DFT results

rutile-type rhodium(IV) oxide was studied in r²SCAN (remark: the magnetic order is undecided), where its maximum on-site magnetic moment equals 0.32 μB, its μ_0M_s equals 0.26 T, its magnitude of the spin polarisation P at the Fermi energy equals 21 % and its ferromagnetic stabilization energy relative to the lowest competing magnetic order equals 0.0 meV per magnetic atom.

InPaO3 (space group Pm-3m) was studied in r²SCANh, where its mean atomic volume equals 16.6 A^3/atom.

Ba2Hg(BO3)2 (space group C2/c) was studied in r²SCAN, where its elastic shear modulus equals 9 GPa and its E-modulus equals 24 GPa.

Mg3SbAs (space group P3m1) (temperature: 600, bands: hse06, carriers: electrons, doping: 19) was studied in strained cells' levels (r²SCAN, without spin-orbit coupling), where its CBM deformation potential E_def equals 2.1 eV.

Cr3O5 (space group P-1) (double counting: following, bands: r2scan, kelvin: 600, wavelength: 633) was studied in r²SCAN+DMFT at 600 K with no U on the anions, paramagnetic, at long wavelengths, where its n(ω→0) from DMFT equals 2.79.

Within r²SCAN with the coupling to phonons, Ti3B2N2 (space group R-3m) is found to have an electronic heat capacity coefficient γ_el (r2SCAN functional) of 6.49 mJ/(mol K²).

Within Meep, on r²SCAN+rVV10 with the gap of HSE06, Li2MgGeTe4 (space group I-4) is found to have a WGP extinction ratio at 248 nm of 44.2 dB and a transmission of the wire grid at 248 nm of 36 %.

Experimentally, MnAuSn (F-43m) has a saturation moment per atom of 1.267 μB (saturation magnetisation). Within r²SCAN, MnAuSn (space group F-43m) is found to have a magnetic moment of 1.40 μB/atom.

BaPbAl4O8 (space group Pm) was studied in r²SCAN, where its ΔE_f equals -3.01 eV atom⁻¹.

Within r²SCAN+rVV10, trifluorophosphine oxide (space group P-3m1) is found to have an elastic shear modulus of 5 GPa and an E-modulus of 14 GPa.

Within r²SCAN+D4, tungsten sulfide selenide (space group P-6m2) is found to have a ΔE_f of -0.76 eV atom⁻¹.

B9C2N9 (space group R3m) was studied in GGA-PBEsol, where its calculated band gap equals 1.32 eV.

AuSn2 (space group P-3m1) was studied in G0W0@r²SCAN, where its inelastic lifetime τ of 2 eV electrons in the G0W0 approximation equals 10.2 fs, its inelastic mean free path (IMFP) of 2 eV electrons from G₀W₀ equals 13.8 nm, its inelastic mean free path (IMFP) of 5 eV electrons from G₀W₀ equals 3.3 nm, its G0W0 hole lifetime at 2 eV equals 8.2 fs and its hot-hole inelastic mean free path λ_h at 2 eV from one-shot GW equals 10.3 nm.

Cu2ZnSiTe3S (space group Cm) was studied in r²SCAN, where its elastic shear modulus equals 30 GPa and its E-modulus equals 77 GPa.

SiPF7 (space group P1) was studied in HSE, where its calculated E_g^dir equals 7.77 eV.

LaO(O2) (space group Cmcm) was studied in r²SCAN+rVV10, with PBEsol's ε∞, where its highest zone-centre vibrational frequency including the LO shift equals 1228 cm-1 and its combined spectral width of the hyperbolic regions equals 359 cm-1.

Mn5Sn7(001) surface (space group I4mm) was studied in r²SCAN, where its E_surf equals 0.71 J m-2.

LiBeP (space group P4/nmm) (element: P) was studied in an NMR calculation (GIPAW in r²SCAN-L, calibrated on measured shifts), where its ³¹P isotropic chemical shift δ_iso equals -449 ppm.

Within r²SCAN, Ba3Sr2In2Se6 (space group R-3m) is found to have a ΔE_f of -1.88 eV atom⁻¹.

Within r²SCAN, LiCu2AlS4(101) surface (space group I-4) (remark: perhaps lowered by a distortion) is found to have an E_surf of 0.47 J m-2.

Within HSE, Ga3SbP2 (space group Imm2) is found to have a mean atomic volume of 22.9 A^3/atom.

Within r²SCAN, HfZrRu2 (space group Fm-3m) is found to have a magnetic moment of 0.00 μB/atom.

Within ensemble Monte Carlo (on r²SCAN's valleys corrected by HSE06), LiIn2Al3S8 (space group Imm2) (bands: hse06, direction: fastest, kelvin: 300, field: 100, length: 50) is found to have an electron peak velocity v_peak of 1.35 10⁷ cm/s, an electric field to reach 90% of the maximum electron drift velocity of 120 kV/cm, an electron velocity roll-off from the peak field E_p to 2E_p of 14 %, an electron drift velocity v_d at E = 100 kV/cm of 1.14 10⁷ cm/s, an average energy per electron in an electric field of 100 kV/cm of 0.079 eV and a mean electron velocity over the first 50 nm of travel (E = 100 kV/cm) of 1.08 10⁷ cm/s.

Within r²SCAN, calcium digermanide(01-11) surface (space group P-3m1) is found to have a work function φ of 4.07 eV.